According to HSE06@PBE, F6 Na1 P1 (#225) (biaxially strained by +3% in the (001) plane) has a calculated smallest direct gap of 9.616 eV.
In the lab, In0.5Ga0.5N (alloy, wurtzite, P63mc) shows a band gap of 1.75 eV (film, 295 K, optical absorption). According to DFT-PBEsol, Ga1 In1 N2 (#166) (biaxially strained by -1% in the (0001) plane) has a calculated smallest direct gap of 0.666 eV.